Mo1 Si1 V2 [Ama2, orthorhombic] by HSE06 hybrid DFT -> formation energy -0.57 eV/atom
In1 Sc5 [P-62m, hexagonal] by DFT (PBEsol) -> lowest optical phonon at the zone centre (negative if imaginary) 101.2 cm⁻¹, resistivity from phonons at 300 K (in the basal plane) 177.1 μΩ cm, resistivity from phonons at 300 K (along c) 82.35 μΩ cm, electron-phonon coupling constant λ 0.535, electrons' mean free path at 300 K 1.672 nm
Ag6 In1 Sn1 [Fm-3m, cubic] by r2SCAN meta-GGA -> formation energy 0.01 eV/atom
Bi1 O2 S4 Y3 [Cm, monoclinic] by r2SCAN+D3(BJ) -> hole mass (harmonic mean over directions) 1.512 m_e
H4 La4 S2 Se1 Te1 [C2/m, monoclinic], biaxially strained by +2.4% in the (001) plane, cell otherwise fixed by r2SCAN meta-GGA (remark: without LO-TO splitting) -> highest zone-center phonon 1029 cm-1
As1 Au1 Ba2 [R-3m, rhombohedral], in the unit cell of Ba2AuP by DD-RSH-CAM -> theoretical smallest direct gap 0.991 eV
Nb3TiCN2 [Imm2] by HISS -> volume 11.6 Å³/atom
Al1 Nb1 O4 [P2/c, monoclinic], -1% (100) biaxial strain by r2SCAN meta-GGA -> volume 9.9 Å³/atom
AgAl3As2Te2 [P-4m2], -0.8% biaxial strain in the (100) plane by r2SCAN+D3(BJ) (remark: doubtful) -> mean electronic relative permittivity 8.001, long-wavelength refractive index (mean over directions) 2.829
chalcopyrite MgSiN2, uniaxial strain ε = +1.5% along [110] by PBEsol0 -> theoretical band gap 5.41 eV [lab value: unstrained MgSiN2 (wurtzite-type superstructure, orthorhombic, Pna21): band gap 5.6 eV (powder, X-ray absorption and emission spectroscopy)]
In1 Mg2 Ni3 [R-3m, rhombohedral] by r2SCAN meta-GGA -> density of states within about 0.2 eV of the Fermi level 0.610 states/eV per atom, Drude plasma energy (mean over directions) 3.642 eV, Drude plasma energy (in the basal plane) 3.155 eV, Drude plasma energy (along c) 4.459 eV, resistivity times mean free path, ρλ (mean over directions) 15.36 10⁻¹⁶ Ω m², resistivity times mean free path, ρλ (in the basal plane) 19.95 10⁻¹⁶ Ω m²
NaAgTe [P63/mmc] by WC -> volume 25.6 Å³/atom
Pb1 Si1 Sn8 [I-4, tetragonal] by r2SCAN meta-GGA -> density 5.769 g/cm³, mean distance to the nearest neighbour 2.741 Å, lattice constant a 10.25 Å, lattice constant c 6.494 Å, mean distance from the Pb site to its 4 nearest neighbours 2.895 Å
Ni3 W1 Zn2 [P4/mmm, tetragonal] by DFT (PBEsol) -> lowest optical phonon at the zone centre (negative if imaginary) 95.84 cm⁻¹
Cl1 I1 Se1 [P1, triclinic] by optPBE-vdW -> volume 37.2 Å³/atom
K1 Mg2 Na1 P2 [P4mm, tetragonal] by AM05 -> volume 23.2 Å³/atom
Cu6 Pd1 Rh1 [P4/mmm, tetragonal] by PET-OMat-S (machine-learned potential) -> shear modulus (Hill average) 50.42 GPa, Young's modulus (Hill average) 136.7 GPa, elastic constant C11 187.3 GPa, elastic constant C12 145.1 GPa, elastic constant C13 141.4 GPa, elastic constant C33 191.5 GPa
Au1 Ir1 Sn4 [P4/mmm, tetragonal] by PET-OMat-S (machine-learned potential) -> volume 23.9 Å³/atom
Nb1 O5 V1 [Ama2, orthorhombic] by DFT (PBEsol) (remark: doubtful) -> hole mass (harmonic mean over directions) 3.207 m_e, highest zone-centre vibration of the computed cell 1037 cm⁻¹
Fe8B3C [P422] by SevenNet-l3i5 (machine-learned potential) -> bulk modulus 248 GPa
Ba1 Sn3 Te4 [Cmmm, orthorhombic] by r2SCAN meta-GGA -> theoretical smallest direct gap 0.568 eV
Cu2 Mg1 Y1 [P4/mmm, tetragonal] by DFT-LDA -> formation energy -0.13 eV/atom
Ba1 Nb2 O6 [C2/m, monoclinic] by SevenNet-l3i5 (machine-learned potential) -> shear modulus (Hill average) 37.16 GPa, Young's modulus (Hill average) 96.75 GPa, Poisson's ratio (Hill average) 0.302, longitudinal speed of sound in a polycrystal 5.259 km/s, transverse speed of sound in a polycrystal 2.803 km/s, elastic Debye temperature 367.3 K
F6 Sr1 W1 [P312, trigonal] by DFT-LDA -> lowest optical phonon at the zone centre (negative if imaginary) -27.08 cm⁻¹
GaInNAs [Pmn21] by optB88-vdW -> volume 19.4 Å³/atom
Ba1 O6 Pb1 W1 [P312, trigonal] by DFT (PBEsol) -> volume 16.3 Å³/atom
Au2 Ca1 Ga2 Sr1 [P-3m1, trigonal], uniaxial strain ε = +0.75% along [1-100] by HSE06 hybrid DFT (remark: without LO-TO splitting) -> highest zone-center phonon 206 cm-1
Hg3 Se4 Zn1 [Cm, monoclinic] by Stillinger-Weber (force field) -> transverse speed of sound in a polycrystal 1.661 km/s, elastic Debye temperature 185.5 K
Ag1 Ga2 Li1 Se4 [I-42m, tetragonal] by DD-PBE0+SOC -> theoretical band gap 1.62 eV [lab value: Li0.5Ag0.5GaSe2 (alloy, I-42d): band gap 2.2 eV]
K1 S1 Se1 Y1 [R3m, rhombohedral] by PET-OMAD-S+D3(BJ) (machine-learned potential) -> bulk modulus 47 GPa
MnCu [P4/mmm] by HSE06 hybrid DFT -> density of states within about 0.4 eV of the Fermi level 0.278 states/eV per atom, largest spin moment on one atom 4.411 μB
Ca2 F6 Mg1 [P-31m, trigonal] by HSE06+BSE -> binding energy of the lowest direct exciton 1.530 eV, energy of the lowest bright exciton 7.519 eV, refractive index at 589 nm with excitons 1.511